Calculated properties

* HoBiThO₂ (I4mm), temperature: 300: Boltzmann equation in r2SCAN mean κ_lat at room temperature obtained by solving the phonon Boltzmann equation with r2SCAN force constants 5.20 W/m·K, κ_lat along the lowest-conductivity axis (T = 300 K, BTE, r²SCAN) 3.28 W/m·K, max/min LTC anisotropy at room temperature (DFT-r2SCAN + BTE) 1.88, mean phonon Γ/ω at room temperature (r2SCAN BTE) 1.5 %, coherence fraction κ_C/(κ_P + κ_C) at room temperature from r2SCAN BTE calculations 2 %
* Hg₂GeSe₄ (I4̄): Boltzmann equation in r2SCAN+rVV10 mean κ_lat at room temperature obtained by solving the phonon Boltzmann equation with r2SCAN force constants 1.09 W/m·K, κ_lat along the lowest-conductivity axis (T = 300 K, BTE, r²SCAN) 0.89 W/m·K, off-diagonal share of the phonon thermal conductivity at room temperature (r2SCAN including dispersion interactions) 7 %, average frequency-normalised phonon broadening at room temperature from r2SCAN including dispersion interactions 3.7 %, max/min LTC anisotropy at room temperature (DFT-r2SCAN + BTE) 1.33
* O3-NaRhO2 (R-3m), temperature: 300, grain: 20: Boltzmann equation in r2SCAN mean κ_lat at room temperature obtained by solving the phonon Boltzmann equation with r2SCAN force constants 41.13 W/m·K, r2SCAN lattice thermal conductivity at room temperature for a grain size of 20 nm 11.4 W/m·K
* La₄Ac₂O₆Te₃ (I4/mmm), temperature: 300: Boltzmann equation in r2SCAN mean κ_lat at room temperature obtained by solving the phonon Boltzmann equation with r2SCAN force constants 6.30 W/m·K, coherence fraction κ_C/(κ_P + κ_C) at room temperature from r2SCAN BTE calculations 3 %
* CsLaZr₂O₆ (Pmc2₁), temperature: 300: Boltzmann equation in r2SCAN mean κ_lat at room temperature obtained by solving the phonon Boltzmann equation with r2SCAN force constants 2.17 W/m·K, κ_lat along the lowest-conductivity axis (T = 300 K, BTE, r²SCAN) 1.67 W/m·K, max/min LTC anisotropy at room temperature (DFT-r2SCAN + BTE) 1.56, mean phonon Γ/ω at room temperature (r2SCAN BTE) 5.2 %, coherence fraction κ_C/(κ_P + κ_C) at room temperature from r2SCAN BTE calculations 30 %
* ZnSc2Se4 (Fd-3m), temperature: 300, grain: 50: Boltzmann equation in r2SCAN mean κ_lat at room temperature obtained by solving the phonon Boltzmann equation with r2SCAN force constants 6.59 W/m·K, r2SCAN lattice thermal conductivity at room temperature for a grain size of 50 nm 2.8 W/m·K
* TiGe₂O₆ (P4₂/mnm), temperature: 300, grain: 20: Boltzmann equation in r2SCAN mean κ_lat at room temperature obtained by solving the phonon Boltzmann equation with r2SCAN force constants 17.17 W/m·K, κ_lat along the lowest-conductivity axis (T = 300 K, BTE, r²SCAN) 15.84 W/m·K, max/min LTC anisotropy at room temperature (DFT-r2SCAN + BTE) 1.25, mean phonon Γ/ω at room temperature (r2SCAN BTE) 1.7 %, coherence fraction κ_C/(κ_P + κ_C) at room temperature from r2SCAN BTE calculations 4 %, r2SCAN lattice thermal conductivity at room temperature for a grain size of 20 nm 6.8 W/m·K
* LaBiOSe₂ (P4/nmm): Boltzmann equation in r2SCAN+D4 mean κ_lat at room temperature obtained by solving the phonon Boltzmann equation with r2SCAN force constants 2.56 W/m·K
* AlTaO₄ (I4₁md), temperature: 300, grain: 20: Boltzmann equation in r2SCAN mean κ_lat at room temperature obtained by solving the phonon Boltzmann equation with r2SCAN force constants 10.84 W/m·K, r2SCAN lattice thermal conductivity at room temperature for a grain size of 20 nm 4.3 W/m·K [measured: AlTaO4 (C2/m): thermal conductivity = 3.9 W/(m K) (polycrystal, 94.5% dense, 298 K, laser flash with DSC heat capacity)]
* CsUO₃Cl (P2₁/m): Boltzmann equation in r2SCAN mean κ_lat at room temperature obtained by solving the phonon Boltzmann equation with r2SCAN force constants 1.05 W/m·K
* La₂CrO₆ (C2/c): Boltzmann equation in r2SCAN mean κ_lat at room temperature obtained by solving the phonon Boltzmann equation with r2SCAN force constants 2.00 W/m·K
* NbSe₂Cl₂ (P1̄), temperature: 300: Boltzmann equation in r2SCAN+rVV10 mean κ_lat at room temperature obtained by solving the phonon Boltzmann equation with r2SCAN force constants 4.62 W/m·K, κ_lat along the lowest-conductivity axis (T = 300 K, BTE, r²SCAN) 0.97 W/m·K, r2SCAN+rVV10 anisotropy ratio (max/min) of the lattice thermal conductivity at room temperature 8.2, average frequency-normalised phonon broadening at room temperature from r2SCAN including dispersion interactions 1.4 %, coherence fraction κ_C/(κ_P + κ_C) at room temperature from r2SCAN BTE calculations 2 %